Calculated properties

When Ti2ZnSn (space group I4/mmm) is calculated with r2SCAN meta-GGA, the lattice constant a is 4.052 Å and the lattice constant c is 8.290 Å.

We ran WC on a (100)-oriented surface of intermetallic CuIn₅ (space group I4/mcm) (7.0 Å thick film) (remark: doubtful: it includes the strain energy of another functional's geometry) and found that its surface energy is 0.64 J/m².

We ran GGA-PBEsol on the yttrium iron chromium silicide YFeCrSi₂ (space group I-4m2) and found that its volume is 15.2 Å³ per atom.

When a (110)-oriented surface of intermetallic AgAl₃ (space group P4/nmm) (4.1 Å thick film) is calculated with optB86b-vdW (remark: doubtful: it includes the strain energy of another functional's geometry), the surface energy is 1.14 J/m².

We ran r2SCAN+rVV10 on the (100) surface of Fr2WOCl5 (space group I4mm) (7.1 Å film) and found that its calculated band gap is 0.00 eV.

When a (11-20)-oriented surface of cesium potassium gold arsenide Cs₃K₂AuAs₂ (space group R-3m) (11.9 Å thick film) is calculated with r2SCAN meta-GGA, the ionization potential is 2.10 eV.

When the (110) surface of Ba3Mg4La (space group P4/mmm) (8.8 Å film) is calculated with PET-OMAD-S (machine-learned potential), the surface energy is 0.38 J/m².

We ran HSE06 hybrid DFT on the (001) surface of Rh4Pd (space group Immm) (20.2 Å film) and found that its density of states within about 0.2 eV of the Fermi level is 1.075 states/eV per atom.

We ran LDA (VWN) on a sheet of SiSe₂ (space group P-4m2) (thickness of 3 layers) and found that its mean electron effective mass is 0.21 electron masses.

When iron replacing gold in intermetallic Nb₃Au₂ (space group I4/mmm) (site fraction 1/10) is calculated with GGA-PBEsol, the substitution energy is 1.03 eV.

When HgCd₃S₃Se (space group Amm2) is calculated with HSE06 hybrid DFT, the calculated widest gap near the Fermi level is 1.402 eV and the calculated gap between filled and empty levels is 1.402 eV.

We ran GGA-PBEsol on zirconium replacing hafnium in hafnium vanadium carbide Hf₂V₂C₃ (space group C2/m) (site fraction 1/10) and found that its density of states within about 0.4 eV of the Fermi level is 0.411 states/eV per atom.

When a (010)-oriented surface of potassium silver gold sulfide K₂AgAuS₂ (space group C2/m) (9.5 Å thick film) is calculated with GGA-PBEsol, the electron affinity is 2.47 eV.

We ran HSE06+D3(BJ) on a sheet of tantalum tungsten rhenium sulfide TaWReS₆ (space group Cm) (1-layer-thick film) and found that its calculated band gap is 1.87 eV.

We ran GGA-PBEsol on Ga₃Rh₃Fe₃Ti₂Hf (space group Imm2) and found that its formation energy is -0.66 eV per atom.

We ran HSEsol on tin replacing scandium in a sheet of ScPS₄ (site fraction 1/6) and found that its calculated widest gap near the Fermi level is 1.321 eV, its calculated gap between filled and empty levels is 0.695 eV, its net spin moment of the cell is 1 μB and its largest spin moment on one atom is 0.262 μB.

When neutral antisite calcium on the platinum sublattice (next to 2 Ca and 5 La) in intermetallic CaLa₃Pt₂ (space group Pmc2₁) (24-atom supercell, referenced to the pure elements) is calculated with optB88-vdW (remark: doubtful: it includes the strain energy of another functional's geometry), the formation energy is 4.37 eV.

We ran mBEEF on MgYPd5AsP (space group P4mm) and found that its formation energy is -0.89 eV per atom.

When iodine replacing sulfur (site 2 of 3) in enargite-type Cu₃PS₄ (doped with 12.5% iodine) is calculated with r2SCAN+rVV10, the calculated widest gap near the Fermi level is 0.227 eV and the calculated gap between filled and empty levels is 0.000 eV.

When a neutral S vacancy (site 3 of 4) in NbMoS2Se2 (space group Pm) (24-atom cell) is calculated with r2SCAN meta-GGA, the density of states within about 0.4 eV of the Fermi level is 0.481 states/eV per atom.

When the gallium tantalum oxide GaTaO₄ (space group I4₁md) is calculated with HSE06 hybrid DFT, the calculated band gap is 4.07 eV. When GaTaO4 (P2/c) is measured, the band gap is 4.61 eV (powder, diffuse reflectance).

We ran PET-OMat-S (machine-learned potential) on neutral antisite cadmium on the tin sublattice in cadmium tin oxide Cd₂SnO₄ (space group C2/m) (28-atom supercell, referenced to the pure elements) and found that its formation energy is 4.64 eV.

When the (11-20) surface of Hf4InC2Sb (space group P-6m2) (8.3 Å film) is calculated with HLE17, the work function is 4.18 eV.

We ran TM on a neutral native nitrogen interstitial in hafnium niobium vanadium nitride HfNb₂VN₄ (space group P3m1) (32-atom simulation cell) and found that its density of states within about 0.4 eV of the Fermi level is 0.331 states/eV per atom.

We ran GGA-PBEsol on HfKBr₂Cl (space group Cmcm) and found that its density of states within about 0.4 eV of the Fermi level is 0.362 states/eV per atom.

We ran r2SCAN+SOC on cesium replacing potassium in ordered K₀.₂Na₀.₈I (space group Immm) (site fraction 1/5) (remark: doubtful: it includes the strain energy of another functional's geometry) and found that its substitution energy is 0.29 eV.

We ran HSE06 hybrid DFT on bismuth replacing silicon in platinum silicide PtSi₂ (space group Pnnm) (site fraction 1/16) and found that its substitution energy is 1.00 eV.

We ran HSE06 hybrid DFT on the cadmium tin selenide Cd₃SnSe₄ (space group I-42m) (remark: doubtful) and found that its mean electron effective mass is 0.75 electron masses.

When a (11-20)-oriented surface of rubidium lithium rhodium hydride Rb₂LiRhH₆ (space group P-3m1) (8.9 Å thick film) is calculated with DFT-LDA, the electron affinity is 2.32 eV.

We ran r2SCAN meta-GGA on Ta₄B₇P (space group Pmm2) (pair arrangement: intermediate) and found that its density of states within about 0.4 eV of the Fermi level is 0.335 states/eV per atom.

We ran r2SCAN meta-GGA on a (010)-oriented surface of La₄CSe₃ (space group P2/c) (8.4 Å thick film) and found that its mean distance to the nearest neighbour is 2.749 Å, its distance between the film's outermost nuclei is 6.616 Å and its shortest distance between two atoms is 2.453 Å.

We ran HSE06 hybrid DFT on osmium replacing ruthenium in intermetallic Ru₃Sn₇ (space group Im-3m) (site fraction 1/12) and found that its calculated gap between filled and empty levels is 0.000 eV.